At the r2SCAN+rVV10 level, AuO (C2/m) shows a calculated smallest direct band-gap energy Eg,dir of 0.65 eV.
According to r2SCAN+U, pseudobrookite CoTi2O5 has a surface oxygen vacancy formation energy of 4.90 eV.
According to DFT-r2SCAN, DyHf4Ru5 (P4/mmm) has a bulk modulus B0 of 186 GPa.
According to DFT-r2SCAN, CaMo5O8 (P21/c) has a shear elastic modulus of 87 GPa and a Young's modulus (Y) of 225 GPa.
According to DFT-r2SCAN, Y2Te4O11 (C2/c) has a bulk modulus B0 of 62 GPa.
According to DFT-r2SCAN, NbV15P64 (C2) (remark: the magnetic order is undecided) has a net magnetic moment μ of 0.00 μB/atom.
At the r2SCAN+rVV10 level, LaSbO4 (P2_1/c) shows a bulk modulus B0 of 114 GPa.
According to r2SCAN+rVV10, FeSn15Te16 (Fmm2) has an E_f of -0.24 eV per atom.
At the a hybrid's calculation of manganese's light (HSE06 ΔSCF on r2SCAN+U's structure, scaled to measurement) level, CaLa2GeO6 (P2_1/c) shows a luminescence energy of divalent manganese of 1.897 eV.
According to DFT-r2SCAN, N_i in IrZn15 (P-6m2) has a binding energy Eb of one inserted N atom of -1.44 eV, a relaxation volume Ω_rel of an interstitial nitrogen atom of 13.0 Å3 and a change in total magnetization of the cell upon insertion of one N atom of 0.00 μB.
At the RPBE level, AuGa (1 0 0) (Pnma) shows a surface formation energy of 0.54 J/m^2.
According to DFT-r2SCAN, K7Au3O2 (I4/mmm) has a shear elastic modulus of 9 GPa and a Young's modulus (Y) of 23 GPa.
According to r2SCAN+rVV10, Cu2HgSiTe4 (P-42m) has a shear elastic modulus of 21 GPa and a Young's modulus (Y) of 57 GPa.
According to DFT-r2SCAN, Cu8In7RhSe8S8 (0 4 1) (C2) has a surface formation energy of 0.49 J/m^2.
At the DFT-r2SCAN level, HfAs (Fm-3m) shows an E_f of -1.06 eV per atom.
According to the study of a defect (r2SCAN, against HSE06's band edges), Ag on Ga's site in β-Ga2O3 (C2/m) has a mid-gap defect formation energy in the most favourable chemical-potential limit of 2.59 eV.